MoS2Se2W (P-6m2), SL with (m, n) = (2, 2) by PBE+D3(BJ) => conduction-band effective mass 0.64 m0
GeHfO8Zr2 (P1), SL with (m, n) = (2, 2) by DFT (PBE) => conduction-band effective mass 1.62 m0
cubic perovskite O3SrTi by DFT (PBEsol) => conduction-band effective mass 0.54 m0; vs observed: electron mass 1.5 mₑ (a cyclotron mass, at a low temperature, by quantum oscillations, on electron-doped single crystals)
AlInPSb (P3m1) by r2SCAN meta-GGA => conduction-band effective mass 0.09 m0
Al2As3GaInSb (P1), SL with (m, n) = (1, 1) by DFT (PBE) => conduction-band effective mass 0.07 m0
magnesium zinc cadmium telluride MgZnCd2Te4 (Pmm2), SL with (m, n) = (1, 1) by DFT (PBEsol) => conduction-band effective mass 0.09 m0
PbBr2 (P42/mnm) by DFT (PBEsol) (remark: doubtful) => conduction-band effective mass 0.30 m0
SiGeO4 (F-43m) by DFT-LDA => conduction-band effective mass 0.62 m0
yttrium tantalum niobium oxide Y2TaNbO8 (P2), SL with (m, n) = (1, 1) by DFT (PBE) => conduction-band effective mass 2.60 m0
cesium mercury lead fluoride Cs2HgPbF6 (P4/mmm), SL with (m, n) = (1, 1) by LDA (VWN) => conduction-band effective mass 0.50 m0
zinc mercury hafnium oxide ZnHgHf2O6 (R32), SL with (m, n) = (1, 1) by mBJ => conduction-band effective mass 0.53 m0
potassium lithium telluride KLiTe (P4/nmm) by DFT-LDA => conduction-band effective mass 0.23 m0
indium gallium aluminum arsenide InGaAlAs3 (Pm), SL with (m, n) = (1, 1) by DFT (PBEsol) => conduction-band effective mass 0.03 m0
PbSSnTe (R3m) by DFT (PBE) (remark: doubtful: the gap is so narrow that the bands may be inverted) => conduction-band effective mass 0.13 m0
As2Ga3P (I-4m2) by DFT (PBE) => conduction-band effective mass 0.04 m0
GeSeSnTe (Pm) by rev-vdW-DF2 (remark: doubtful) => conduction-band effective mass 0.19 m0
zinc blende AlAs by RPBE+D3(BJ) => conduction-band effective mass 0.43 m0; vs observed: electron mass 0.35 m_e (zincblende, 300 K)
molybdenum tungsten oxide MoWO6 (R-3m), SL with (m, n) = (2, 2) by DFT (PBE) (remark: doubtful: the gap is so narrow that the bands may be inverted) => conduction-band effective mass 0.22 m0
SbAsSSeI2 (P21), 2 + 2 superlattice by PBE+D3(BJ) => conduction-band effective mass 0.30 m0
gallium aluminum oxide GaAlO3 (Cm) by r2SCAN meta-GGA => conduction-band effective mass 0.34 m0
perovskite AgF3Mg by WC => conduction-band effective mass 0.44 m0
cubic AlLaO3 by mBJ (remark: doubtful) => conduction-band effective mass 8.36 m0
Cd3ZnTeSSe2 (Pm), 3 + 3 superlattice by DFT (PBEsol) (remark: doubtful: the cells may differ in a second way, such as a distortion that only some of them made, so their differences needn't come from the stated change) => conduction-band effective mass 0.07 m0
BrCs2I (Pmma), SL with (m, n) = (2, 2) by DFT (PBEsol) => conduction-band effective mass 0.29 m0
In3AlP4 (Amm2) by DFT (PBE) => conduction-band effective mass 0.08 m0
Al2LaO6Sb (P4/mmm), SL with (m, n) = (1, 1) by DFT (PBEsol) => conduction-band effective mass 0.40 m0
HfO8SiSnZr (Pmm2), SL with (m, n) = (2, 2) by r2SCAN meta-GGA => conduction-band effective mass 0.66 m0
potassium silver tantalum oxide KAgTa2O6 (P4/mmm), SL with (m, n) = (1, 1) by DFT (PBE) => conduction-band effective mass 0.42 m0
In2GaAlAs4 (Pmm2) by DFT-LDA (remark: doubtful: the gap is so narrow that the bands may be inverted) => conduction-band effective mass 0.03 m0
scandium gallium indium oxide ScGaIn2O6 (P-6m2), SL with (m, n) = (1, 1) by DFT (PBEsol) => conduction-band effective mass 0.24 m0
yttrium tantalum oxide YTaO4 (P21) by DFT (PBE) => conduction-band effective mass 1.61 m0
SSeSr (Cmmm), SL with (m, n) = (1, 1) by GLLB-SC => conduction-band effective mass 0.74 m0